DFT results

Q: What does AM05 give for Sr2GeO4 (strontium orthogermanate) (space group P21/m, No. 11)?
A: The computed E_g is 3.58 eV.

Q: What does PBEsol+D3(BJ) give for CsGeSbBr6 (space group P312)?
A: The mean electronic dielectric constant ε_∞ is 3.851, the long-wavelength index of refraction (isotropic average) is 1.962 and the double refraction (n_e − n_o) is -0.326.

Q: What does PBEsol+D3(BJ) give for Rb2CdF2I2 (space group I4/mmm, No. 139) (-1% biaxial strain in the (001) plane)?
A: The cell volume per atom is 25.7 Å3/atom.

Q: What does RPA@r²SCAN give for MgB2O4 (magnesium metaborate) (space group C2/c, No. 15)?
A: The ΔH_f is -2.79 eV per atom.

Task: estimate the LDA result for In2Al2NAs3 (space group P3m1, No. 156).
Answer: cell volume per atom 21.9 Å3/atom

Task: estimate the GGA-PBEsol result for AuIn3 (space group Pmm2, No. 25).
Answer: density of electronic states g(E) within roughly 0.2 eV on either side of the Fermi level 0.427 states/eV per atom, mean Fermi speed 12.43 10⁵ m/s, G_VRH 5.79 GPa, VRH Young's modulus 16.82 GPa, polarization-averaged intraband plasma energy 9.743 eV and product of resistivity and electron mean free path, averaged over directions 7.199 10⁻¹⁶ Ω m²

Task: estimate the LDA result for Zr2MoAu (space group Fm-3m).
Answer: lowest zone-center optical phonon frequency (negative if imaginary) 135.7 cm⁻¹

Q: What does PET-OMat-S (machine-learned potential) give for In (indium) (space group I4/mmm, No. 139)?
A: The cell volume per atom is 27.5 Å3/atom.
In the lab, it shows a volume of 25.49 Å³/atom (diffraction).

Task: estimate the MACE-MPA-0 (machine-learned potential) result for CsAu3Te2 (space group P-3m1) (remark: doubtful: it relaxed to a cell whose proportions differ from the given one's by over 8%).
Answer: G_VRH 3.52 GPa, VRH Young's modulus 9.60 GPa, elastic stiffness coefficient c11 20.92 GPa, elastic stiffness coefficient c12 12.55 GPa, elastic stiffness coefficient c13 8.91 GPa and elastic stiffness coefficient c33 11.49 GPa

Task: estimate the r²SCAN result for HfCuSn (space group P-6m2).
Answer: e-ph resistivity at 300 K (I ∥ ab) 87.78 μΩ-cm, phonon contribution to the c-axis resistivity at 300 K 77.98 μΩ-cm, e-ph coupling constant 0.352 and electron mean free path at 300 K 4.731 nm

Task: estimate the GGA-PBEsol result for Cr3N2 (space group R-3m, No. 166) (-2.4% uniaxial strain along [1-100], other dimensions held).
Answer: computed E_g 0.00 eV

Task: estimate the DD-PBE0 result for KB3S5 (space group P1, No. 1) (-2.4% uniaxial strain along [010]).
Answer: computed smallest direct gap 4.334 eV